First-principles data

PBE run on WMo4 in Fmmm, +2% biaxial strain in the (001) plane, other dimensions held finished: density of states within about 0.2 eV of the Fermi level = 0.617 states/eV per atom, energy relative to the unstrained cell = 22.36 meV/atom, mean in-plane stress, positive in tension = 11.13 GPa
PBEsol run on TiMoCSn in Pmm2, at 6 GPa finished: density of states within about 0.2 eV of the Fermi level = 0.948 states/eV per atom
LDA run on CuSn₂ZnO₄ in P4mm finished: density of states within about 0.2 eV of the Fermi level = 0.230 states/eV per atom
PBE run on MnCoAlSi in F-43m (remark: doubtful) finished: density of states within about 0.2 eV of the Fermi level = 0.741 states/eV per atom
r²SCAN run on Ge₅Si₂C₃ in R3m, applied [0001]–[112̄0] shear of +2.4% finished: density of states within about 0.2 eV of the Fermi level = 0.162 states/eV per atom
PBEsol run on Cs2PbCuBr6 in Fm-3m (remark: doubtful) finished: density of states within about 0.2 eV of the Fermi level = 0.208 states/eV per atom
LDA run on HfSi in Cmmm finished: density of states within about 0.2 eV of the Fermi level = 0.380 states/eV per atom
TPSS run on Ti₂CuAl in P4/mmm, (001)-plane biaxial strain: +1% finished: density of states within about 0.2 eV of the Fermi level = 1.005 states/eV per atom
LDA run on V₂AlC in P6₃/mmc, in the Ti₂AlC lattice finished: density of states within about 0.2 eV of the Fermi level = 0.680 states/eV per atom
BLYP run on Al2GaPAs2 in Immm, at 2 GPa finished: density of states within about 0.2 eV of the Fermi level = 0.388 states/eV per atom
PBE run on BaAl₄ in I4/mmm finished: density of states within about 0.2 eV of the Fermi level = 0.265 states/eV per atom
TPSS run on FeB-type TiSi, uniaxial [001] strain of +2%, laterally clamped finished: density of states within about 0.2 eV of the Fermi level = 0.317 states/eV per atom
r²SCAN run on SrTaP₂Cl in Ima2 finished: density of states within about 0.2 eV of the Fermi level = 0.170 states/eV per atom
r²SCAN run on CeRhIn5 in P4/mmm, -3.6% biaxial strain in the (001) plane finished: density of states within about 0.2 eV of the Fermi level = 0.894 states/eV per atom, spin polarisation near the Fermi level = 62.42 %, largest spin moment on one atom = 0.872 μB [experiment: CeRhIn5 (P4/mmm): ordered moment 0.54 μB (for Ce, at 1.5 K, by neutron diffraction, on a single crystal)]
PBE run on cubic ZrN finished: density of states within about 0.2 eV of the Fermi level = 0.327 states/eV per atom, mean Fermi velocity = 10.32 10⁵ m/s
PBE run on W₂C in P3̄1m, (0001)-plane biaxial strain: +1.5% finished: density of states within about 0.2 eV of the Fermi level = 0.600 states/eV per atom, energy relative to the unstrained cell = 8.374 meV/atom, mean in-plane stress, positive in tension = 6.983 GPa
SCAN run on ZnHgTe₂ in P4/mmm finished: density of states within about 0.2 eV of the Fermi level = 0.391 states/eV per atom, mean Fermi velocity = 8.694 10⁵ m/s
LDA run on Ti3Se2Te4 in P3m1 finished: density of states within about 0.2 eV of the Fermi level = 0.456 states/eV per atom
PBE run on Sr2TiNbO6 in P4/mmm, -3% biaxial strain in the (001) plane, other dimensions held (remark: doubtful: the k-mesh, or the interpolation on it, may be too coarse) finished: density of states within about 0.2 eV of the Fermi level = 0.185 states/eV per atom
AM05 run on Hf₂Zr₂C₃N in R3m, +2% [0001] uniaxial strain finished: density of states within about 0.2 eV of the Fermi level = 0.170 states/eV per atom
r²SCAN run on AgSn₄ in P6̄m2 (remark: doubtful) finished: density of states within about 0.2 eV of the Fermi level = 0.393 states/eV per atom
r²SCAN run on Ta₂Nb₂WC₅ in R3̄m, biaxially strained by +2% in the (0001) plane, cell otherwise fixed (remark: doubtful: the k-mesh, or the interpolation on it, may be too coarse) finished: density of states within about 0.2 eV of the Fermi level = 0.383 states/eV per atom
r2SCAN+rVV10 run on TaZr₂N₃ in I4/mmm finished: density of states within about 0.2 eV of the Fermi level = 0.350 states/eV per atom
r²SCAN run on SrAl2GeO6 in P4/mmm, at 2 GPa finished: density of states within about 0.2 eV of the Fermi level = 0.651 states/eV per atom
PBE run on Pb2RuSnO6 in P4/mmm, at 15 GPa (remark: doubtful) finished: density of states within about 0.2 eV of the Fermi level = 0.345 states/eV per atom, largest spin moment on one atom = 0.735 μB
PBEsol run on CoNi₂Si₆ in I4/mmm finished: density of states within about 0.2 eV of the Fermi level = 0.151 states/eV per atom
optB88-vdW run on ZrTi₂N₃ in Immm, -1% [010] uniaxial strain finished: density of states within about 0.2 eV of the Fermi level = 0.423 states/eV per atom, energy relative to the unstrained cell = 1.689 meV/atom, uniaxial stress, positive in tension = -5.038 GPa
WC run on LiCoSc2 in Fm-3m finished: density of states within about 0.2 eV of the Fermi level = 0.657 states/eV per atom, mean Fermi velocity = 3.776 10⁵ m/s, shear modulus (Hill average) = 28.77 GPa, Young's modulus (Hill average) = 77.19 GPa, elastic constant C11 = 142.1 GPa, elastic constant C12 = 50.77 GPa
TPSS run on PdNi in P3̄m1 finished: density of states within about 0.2 eV of the Fermi level = 1.800 states/eV per atom, mean Fermi velocity = 2.181 10⁵ m/s, spin polarisation near the Fermi level = -73.55 %, largest spin moment on one atom = 0.792 μB
LDA run on CoNiCu2 in P3m1, -0.8% biaxial strain in the (0001) plane finished: density of states within about 0.2 eV of the Fermi level = 0.689 states/eV per atom, spin polarisation near the Fermi level = -34.32 %, largest spin moment on one atom = 1.536 μB
BLYP run on MoMn₅Ir₂ in Amm2 finished: density of states within about 0.2 eV of the Fermi level = 1.145 states/eV per atom
PBEsol run on TiWN₂ in P6̄m2, biaxially strained by +2% in the (0001) plane, cell otherwise fixed (remark: doubtful: the average over energy may be far from the value at the Fermi level itself, and can even change the other way) finished: density of states within about 0.2 eV of the Fermi level = 0.493 states/eV per atom